First-principles data

1. Nb3TeI7 (space group P3m1), +1.6% uniaxial strain along [11-20]: rev-vdW-DF2 me* 0.82 m₀
2. CuGaSi2O6 (space group R3, rhombohedral), at 5 GPa: DFT-PBEsol me* 0.37 m₀
3. P4SeO7 (space group P-1), at 8 GPa: rev-vdW-DF2 me* 0.73 m₀
4. MgLaLuO4 (space group Aem2): AM05 me* 1.28 m₀
5. PbZnTe2 (space group R3m): SG4 (remark: doubtful) me* 0.19 m₀
6. CdZn5Se4Te2 (space group P31m, trigonal): DFT-PBEsol me* 0.09 m₀
7. SrTa2O6 (space group C2/m, monoclinic), +1% biaxial strain in the (100) plane: BEEF-vdW me* 1.22 m₀
8. SnPtO4 (space group I4_1md, tetragonal): DFT-r2SCAN me* 0.46 m₀
9. N (space group Immm), at 6 GPa: MS0 me* 1.33 m₀
10. C14H8Se2 (space group Pbca, orthorhombic), at 1 GPa: DFT (LDA) me* 2.31 m₀
11. Li3CrH6 (space group C2/m, monoclinic): DFT-PBEsol (remark: doubtful) me* 1.32 m₀
12. Be2Zn2STe3 (space group Pmm2), at 0.5 GPa: DFT-r2SCAN me* 0.35 m₀
13. BaAl2ZrO6 (space group R32, rhombohedral): DFT (LDA) me* 1.69 m₀
14. Mo3WO12 (space group Cm, monoclinic), +3% biaxial strain in the (001) plane, other dimensions held: DFT (LDA) (remark: doubtful) me* 1.24 m₀
15. Zn5SeTe4 (space group I-4m2, tetragonal): DFT-r2SCAN me* 0.12 m₀
16. Li4In2Al2Se3S5 (space group P1): DFT-r2SCAN me* 0.36 m₀
17. zincite (ZnO), -2.4% biaxial strain in the (10-10) plane: DFT-r2SCAN me* 0.19 m₀ [expt.: unstrained ZnO (P63mc): electron mass = 0.24 mₑ]
18. Cs3RhF6 (space group C2/m, monoclinic), +2% uniaxial strain along [010], other dimensions held: DFT-r2SCAN (remark: doubtful) me* 2.34 m₀
19. Ge2BiSbS6 (space group Cm, monoclinic): DFT-PBEsol me* 0.27 m₀
20. YAu2Cu3O6 (space group C2/m, monoclinic): DFT-PBEsol me* 1.51 m₀
21. C18H10Cl2O2S2 (space group P-1): HSE06+D3(BJ) (remark: doubtful) me* 5.01 m₀
22. Ge3SbO4F3 (space group P1): DFT-PBEsol me* 2.75 m₀
23. KMg4Sb3 (space group R-3m): MS2 me* 0.30 m₀
24. Rb3Cl2Br (space group P-3m1, trigonal): WC me* 0.40 m₀